## hcp Ag (space group No. 194), (0001) biaxial strain, ε∥ = +1.5%, ε⊥ = 0
PET-OMat-S (machine-learned potential) results
lowest ω_opt(Γ) (< 0 if imaginary): 69.13 cm-1

## ordered In0.75Ga0.25Se (space group No. 156)
PBE+D3(BJ) results
volume: 28.0 Å³ per atom

## InYN2 (space group No. 115)
LDA results
calculated band gap: 0.52 eV

## CoPd (space group R-3m), -1% uniaxial strain along [0001]
PET-OMat-S (machine-learned potential) results
total energy per atom referenced to zero strain: 1.113 meV/atom
uniaxial stress (tension positive): -2.710 GPa

## ordered Sn0.5Ge0.5Te (space group No. 26)
rev-vdW-DF2 results
remark: doubtful
mean density of states in a window of roughly ±0.2 eV centred on EF: 0.025 states/eV per atom

## VTaO4 (space group Cmc21), on the lattice of ScTaO4
PBEsol results
calculated band gap: 0.00 eV

## LuCs3Cl3Br3 (space group No. 160), pressure: 1 GPa
PBEsol results
a-axis length: 8.378 Å
c: 19.02 Å
ρ_calc: 3.963 g/cm³
mean NN distance: 2.868 Å

## BiAlNb6 (space group No. 200)
PBE results
remark: doubtful: it includes the strain energy of another functional's geometry
E_f: -0.07 eV per atom

## GaP (space group R-3m), +2% biaxial strain in the (11-20) plane, other dimensions held
PBEsol results
remark: doubtful
ε∞ (isotropic average): 13.12
directionally averaged long-wavelength refractive index: 3.622
lab value: unstrained GaP (F-43m): refractive index 3.02; unstrained GaP (phase not stated): electronic permittivity 8.8599 (single crystal, 87 K, infrared optical measurement)

## ordered Ge0.25Si0.75O2 (space group No. 65), (001) biaxial strain, ε∥ = +1.6%, ε⊥ = 0
PBEsol results
lowest ω_opt(Γ) (< 0 if imaginary): 210.3 cm-1
ε∞ (isotropic average): 3.724
directionally averaged long-wavelength refractive index: 1.930

## AlGa5P6 (space group No. 157)
SCAN results
electron effective mass: 0.29 m_0

## AlCuNiRu (space group No. 99), -2% [001] uniaxial strain
SevenNet-0 (machine-learned potential) results
remark: doubtful: it relaxed to a cell whose proportions differ from the given one's by over 8%
volume: 12.5 Å³ per atom